Calculated properties

When Ba₈Bi₄O₁₇ (Cm) is calculated with hybrid DFT (HSE06), the calculated minimum vertical gap between the valence and conduction bands is 2.17 eV, the bandgap calculated with spin–orbit coupling (SOC) is 2.13 eV, the density is 7.01 g/cc and the formation energy with respect to competing phases is 9 meV per atom.
When KBi₂CuS₄ (Cmc2₁) is calculated with DFT (r2SCAN), the bulk elastic modulus is 30 GPa.
When the (101̄0) surface of Ti₄AlC₃ (P6₃/mmc) is calculated with DFT (r2SCAN), the γ_surf is 2.15 J/m².
We ran hybrid DFT (HSE06) on pyroxene CaNiGe₂O₆ and found that its largest local moment is 1.74 μB, its saturation magnetization is 0.00 T and its FM stabilisation energy against the most favourable competing order is -3 meV per magnetic atom. When CaNiGe2O6 (C2/c) is measured, the ordered moment is 2.09 μB (for Ni, 1.4 K, neutron powder diffraction).
We ran r²SCAN+rVV10 on the (001) surface of Cs₂TeO₄ (Pnma) and found that its electron affinity at the semilocal level is 2.02 eV and its IE (semilocal DFT) is 5.87 eV.
When PtSe (R-3m) is calculated with r²SCAN+rVV10, the net magnetic moment μ is 0.00 μ_B/atom.
We ran DFT (r2SCAN) on Ca₂GdO₃ (P3̄m1) and found that its bulk elastic modulus is 129 GPa.
We ran r²SCAN+rVV10 on the (111) surface of Ag₂PbSe₃ (Cc) (remark: perhaps lowered by a distortion) and found that its γ_surf is 0.38 J/m².
We ran DD-r²SCANH with spin-orbit coupling on Ag2In2GeS6 (Cc) and found that its offset of the lowest direct gap above the band gap computed with DD-r²SCANH is 0.00 eV.
We ran DFT (r2SCAN) on the (001) surface of Mn₃Ni₁₂Sb (P4/mmm) and found that its γ_surf is 1.59 J/m².
When the (0001) surface of LaHfSbO₆ (P312) is calculated with HSE06, as a correction to r²SCAN (remark: about 2.1 eV more on a face of like energy), the EA (HSE06) is 0.89 eV and the IP_HSE06 is 6.16 eV.
When Nb₅W₄ (I4/mmm) is calculated with DFT (r2SCAN), the rigidity modulus is 63 GPa and the modulus of elasticity is 174 GPa.
When the (110) surface of CaCo₂Si₃ (Cmcm) (non-spin-polarized) is calculated with DFT (r2SCAN), the γ_surf is 1.52 J/m².
When the (10-12) surface of Sc2AsS (P63/mmc) is calculated with DFT (r2SCAN), the vacuum work function is 2.99 eV.
We ran PBE0 on Sc₇In₈NbF₄₈ (R3̄) and found that its ΔH_f is -3.36 eV per atom.
We ran r²SCAN+U, scaled to measurement on BaMgF₄ (Cmc2₁) and found that its Mn²⁺ emission energy (r2SCAN+U) is 2.04 eV.
We ran DFT (r2SCAN) on La₃HgO₂ (Immm) and found that its rigidity modulus is 32 GPa and its modulus of elasticity is 84 GPa.
We ran DFT (r2SCAN) on Pd₄Cu₅Al (P4/mmm) and found that its bulk elastic modulus is 172 GPa.
When NdCu₄Si₂ (Cmmm) is calculated with DFT (r2SCAN), the ΔH_f is -0.41 eV per atom.
We ran DFT (r2SCAN) on the (101) surface of L10 FeNi (P4/mmm) and found that its E_ads of H₂O (r2SCAN) is -0.56 eV, its E_ads of NH₃ (r2SCAN) is -0.88 eV and its r2SCAN adsorption energy difference (H₂O minus NH₃) is 0.318 eV.
We ran DFT (r2SCAN) on NaCa₈SmTi₁₀Si₁₀O₅₀ (P1) and found that its density is 3.70 g/cc and its formation energy with respect to competing phases is 0 meV per atom.
When Tc2Fe3Al4 (P-3m1) is calculated with DFT (r2SCAN), the ΔH_f is -0.24 eV per atom.
When K₂PbO₃ (Cmc2₁) is calculated with HSE06+D3, the calculated minimum vertical gap between the valence and conduction bands is 2.93 eV, the bandgap calculated with spin–orbit coupling (SOC) is 2.92 eV, the density is 5.22 g/cc and the formation energy with respect to competing phases is 45 meV per atom.
When Cs₂Rb₄O (I4/mmm) is calculated with DFT (r2SCAN), the rigidity modulus is 2 GPa and the modulus of elasticity is 5 GPa.